## RbPbF3 (I4/mcm, tetragonal)
HSEsol results
V/N: 21 Å3/atom

## PrMg8Pt (P4/m, tetragonal)
r2SCAN results
V/N: 22 Å3/atom

## LuHgF3 (Pm-3m, cubic)
HSE06 results
V/N: 17 Å3/atom

## Ba2InI3F2 (I4/mmm, tetragonal)
r2SCAN results
V/N: 35 Å3/atom

## MgMnF4 (Cmc21, orthorhombic)
PBE results
V/N: 13 Å3/atom

## LuFe8Co4 (I4/mmm, tetragonal)
PBE results
V/N: 13 Å3/atom

## BaHgSe2 (Pnma, orthorhombic)
r2SCAN+rVV10 results
V/N: 31 Å3/atom
expt.: BaHgSe2 (Pmc21): volume 30.76 Å³/atom (153 K, diffraction)

## LiMgAs (F-43m, cubic)
r2SCAN results
V/N: 20 Å3/atom

## SrGe(BO3)2 (R-3)
PBE0 results
V/N: 11 Å3/atom

## AgIn3As2S2 (P-4m2, tetragonal)
r2SCAN results
V/N: 27 Å3/atom

## ThFe2Ge2 (I4/mmm, tetragonal)
r2SCAN results
V/N: 18 Å3/atom

## C3S2Cl4 (P-1, triclinic)
vdW-DF2 results
V/N: 23 Å3/atom

## Ba2ZnP2 (Ibam, orthorhombic)
r2SCAN results
V/N: 29 Å3/atom

## YAuSe2 (C2/m)
r2SCAN+rVV10 results
V/N: 28 Å3/atom

## paramelaconite (Cu4O3)
PBE results
V/N: 12 Å3/atom
expt.: volume 12.09 Å³/atom (diffraction)

## Cs2MnV2O6Br2 (Cmm2, orthorhombic)
r2SCAN results
V/N: 22 Å3/atom

## AgFePdF6 (P312, trigonal)
r2SCAN+U results
V/N: 14 Å3/atom

## ordered W0.5Mo0.5Te2 (P-6m2, hexagonal)
r2SCAN+rVV10 results
V/N: 26 Å3/atom

## NbSeSCl2 (C2/m, monoclinic)
r2SCAN+rVV10 results
V/N: 23 Å3/atom

## Re2TcO8Cl2 (P-1, triclinic)
r2SCAN+rVV10 results
V/N: 17 Å3/atom

## TlCl (Cmcm, orthorhombic)
HSE06+D3 results
V/N: 30 Å3/atom
expt.: TlCl (Pm-3m): volume 29.68 Å³/atom (diffraction)

## Ni3Pb2Bi2 (R-3m, rhombohedral)
r2SCAN results
V/N: 23 Å3/atom

## HBr3 (P21, monoclinic)
r2SCAN+rVV10 results
V/N: 27 Å3/atom

## LuYCl6 (P312, trigonal)
r2SCAN0 results
V/N: 32 Å3/atom